Computed values

CuInSe2 in R3m, (11-20) surface, 4.1 Å film; GGA-PBEsol; ionisation energy 5.33 eV; vs measured: CuInSe2 (I-42d): ionisation energy 5.65 eV (single crystal, (011) face, photoelectron spectroscopy)
GeSi3 in C2/m, (001) surface, 6.7 Å film, hydrogen-capped; PET-MAD-S 1.6 (machine-learned potential); surface energy γ relative to the bulk crystal and gas-phase H$_{2}$ 0.601 J/m²
CrSiTeS$_{2}$, nanosheet; HSE (remark: not the ground state); highest spin magnetic moment among all atomic sites 3.230 Bohr magnetons
VSnH in P-6m2; GGA-PBEsol; softest optical mode frequency at q = 0 (negative if unstable) 192.5 cm⁻¹
Si2GeSn in Cm, (010) surface, 5.1 Å film; GGA-PBEsol; electron work function 4.21 eV
CaZn3Pd2 in Cmmm; GGA-PBE; calculated energy band gap 0.00 eV
FeCoB in Fmmm, (110) surface, 5.4 Å film; GGA-PBE; electronic DOS in a window of about ±0.2 eV centered on the Fermi energy 0.864 states/eV per atom; spin polarization ratio near the Fermi energy -49.12 %; highest spin magnetic moment among all atomic sites 2.755 Bohr magnetons
InAlN$_{2}$(100) surface in Pna2$_{1}$, thickness t = 14.3 Å; DFT-LDA; CBM depth below vacuum 4.44 eV
In$_{4}$NAs$_{3}$(11-20) surface in R3m, thickness t = 10.2 Å; PET-OMAD-S (machine-learned potential); E$_{surf}$ 0.32 J/m²
AuAlSe2 in Pmn21, sheet, 1 layer; PBE+D3(BJ); mean nearest-neighbour distance 2.444 Å; distance between the outermost atomic planes 3.321 Å; length of lattice vector a 3.896 Å; unit-cell edge length b 4.336 Å
α-quartz GeO2 in P3221, (0001) surface, 7.6 Å film; DFT-LDA; ionisation energy 8.65 eV
Li$_{2}$TaNbO$_{6}$ in R3, neutral Li monovacancy (V$_\text{Li}$) (site 1 of 2), 40-atom supercell; GGA-PBE; total magnetization of the cell 0.999 Bohr magnetons; highest spin magnetic moment among all atomic sites 0.113 Bohr magnetons
RuRh$_{5}$(100) surface in C2/m, thickness t = 11.3 Å; GGA-PBEsol; E$_{surf}$ 2.72 J/m²
Ga$_{5}$PAs$_{2}$Sb$_{2}$(100) surface in Imm2, thickness t = 8.3 Å; GGA-PBE; E$_{surf}$ 0.49 J/m²
Mg$_{3}$Sn(0001) surface in P6$_{3}$/mmc, thickness t = 10.3 Å; r2SCAN+SOC (remark: doubtful: it includes the strain energy of another functional's geometry); E$_{surf}$ 0.52 J/m²
TiSnS$_{4}$(110) surface in Imma, thickness t = 5.0 Å; HSE; CBM depth below vacuum 4.96 eV
TiNbCu2 in P2/m, (001) surface, 8.8 Å film; PW91 (remark: doubtful: it includes the strain energy of another functional's geometry); E$_{surf}$ 1.93 J/m²
LaSbTe(001) surface in P4/nmm, thickness t = 9.4 Å; optB88-vdW (remark: doubtful); electron work function 5.43 eV
W$_{2}$Mo(110) surface in Cmme, thickness t = 5.1 Å; PET-MAD-S 1.6 (machine-learned potential); E$_{surf}$ 3.50 J/m²
2H-tungsten(IV) selenide in P6$_{3}$/mmc, neutral W monovacancy (V$_\text{W}$), 24-atom supercell; rev-vdW-DF2; average outward relaxation of the first-neighbor shell around the defect -0.027 Å; largest displacement of a host atom 0.058 Å
LaOs$_{2}$Si$_{2}$(100) surface in I4/mmm, thickness t = 4.2 Å; r²SCAN; mean nearest-neighbour distance 2.532 Å; slab thickness between the outermost nuclei 2.636 Å; shortest nearest-neighbor distance 2.459 Å
Sc$_{2}$ZrAs$_{2}$S$_{2}$ in Pmmm; DFT-LDA; electronic DOS in a window of about ±0.4 eV centered on the Fermi energy 0.364 states/eV per atom
InGa$_{2}$AlAs$_{4}$ in P3m1, neutral As-on-Ga antisite (As$_\text{Ga}$) (site 2 of 2), 32-atom supercell; GGA-PBE; calculated E$_{gap}$ (HOMO-LUMO) 0.000 eV
TiSiC$_{2}$ in P3m1, Bi substituting for Si (Bi$_\text{Si}$) (site 1 of 3), 11.1% Bi substitution; revPBE; total magnetization of the cell 0.997 Bohr magnetons; highest spin magnetic moment among all atomic sites 0.117 Bohr magnetons
SnSiO4, (010) film, about 10 Å thick ({110} on the underlying tetragonal axes); GGA-PBEsol; ionisation energy 7.06 eV
TiSeS in P-3m1, neutral Ti monovacancy (V$_\text{Ti}$) (next to 6 Se), 24-atom supercell; optB88-vdW; electronic DOS in a window of about ±0.4 eV centered on the Fermi energy 0.449 states/eV per atom
Hg$_{3}$S$_{2}$Se(010) surface in Cm, thickness t = 12.6 Å; HSE; calculated energy band gap 1.10 eV
TaNb$_{3}$N$_{4}$ in P-6m2; GGA-PBE; electronic DOS in a window of about ±0.4 eV centered on the Fermi energy 0.110 states/eV per atom
Ta2Ga3 in P4/m, Cd substituting for Ga (next to 4 Ga and 8 Ta), 1 in 18; GGA-PBE; electronic DOS in a window of about ±0.4 eV centered on the Fermi energy 0.447 states/eV per atom
TiNbSi$_{4}$ in Amm2; LAK; electronic DOS in a window of about ±0.4 eV centered on the Fermi energy 0.366 states/eV per atom
BiIn$_{2}$SbTe$_{6}$, neutral In-on-Te antisite (In$_\text{Te}$) (next to 2 Bi and 1 In) in a sheet, 20-atom supercell; PBEsol+D3(BJ) (remark: doubtful); electron work function 4.23 eV
Ga$_{6}$As$_{2}$PSb$_{3}$ in P31m; HSE; calculated energy band gap 0.00 eV